Computed values

crystal  symmetry  functional  atomic volume [Å^3/atom]  measured
Au2ZnIn  P4mm, No. 99  r2SCAN  18.5  -
Sc4Pt2Zn3  P-3m1  r2SCAN  18.1  -
La2SbAs  R-3m  r²SCAN+rVV10  32.0  -
Sr2SiSe4  Pnma, No. 62  r²SCAN+rVV10  31.3  -
LaRh3Sn2  Imma  r2SCAN  20.2  -
Sc2Pd5Au  Pbam, No. 55  r2SCAN  15.9  -
BaSrCa2Au  P4/mmm, No. 123  r2SCAN  43.7  -
Nb2Rh3Pd3  Pmmm, No. 47  r2SCAN  14.8  -
LiCaCoF6  C2/c  r²SCAN+U  12.2  -
La3Ag2Al7  R-3m, No. 166  r2SCAN  21.1  -
K3La2YSe6  C2/m, No. 12  r²SCAN+rVV10  30.7  -
Tl3Sc2PaTe6  C2/m, No. 12  r²SCAN+rVV10  32.5  -
InBi2  P6/mmm, No. 191  r²SCAN+rVV10  30.5  -
Ni2Sc3B2N3  I4/mmm, No. 139  r2SCAN  10.3  -
CsBa2Ta3O10  P4/mmm, No. 123  r2SCAN  15.6  -
Tl2ZnNp3O12  P-1, No. 2  r²SCAN+U  17.8  -
Ti2CuAl  P4/mmm, No. 123  r2SCAN  15.1  -
YZrGa  I4/mmm, No. 139  r2SCAN  23.8  -
Ca2PdCu3Ge4  P-4m2, No. 115  r2SCAN  17.6  -
Rb2MnPu2Se6  C2/m, No. 12  r²SCAN+rVV10  31.4  -
Ca2Cu4AsP3  P-4m2, No. 115  r2SCAN  16.1  -
NiZnAs  F-43m, No. 216  r2SCAN  14.8  -
Tl2OsBr6  I4/mmm, No. 139  r²SCAN+rVV10  29.3  -
Cu3AuS2  R-3m, No. 166  r2SCAN  20.9  -
Ba2Au3Sb  Fmmm  r2SCAN  30.0  -
Sr2MnPt7P3  I-4m2, No. 119  r2SCAN  17.4  -
Ca2Ni3GaSi4  P-4m2, No. 115  r2SCAN  15.5  -
ReO2Cl3  Pnnm, No. 58  r²SCAN+rVV10  20.5  -
Ba2V3F12  P-1, No. 2  r²SCAN+U  13.8  -
BaBiO3  C2/m, No. 12  r2SCAN  17.0  BaBiO3 (R-3): volume = 16.52 Å³/atom (diffraction)
TiV5Cr6  Immm, No. 71  r2SCAN  13.2  -
Y2Rh5InGa2  P4/mbm, No. 127  r2SCAN  17.1  -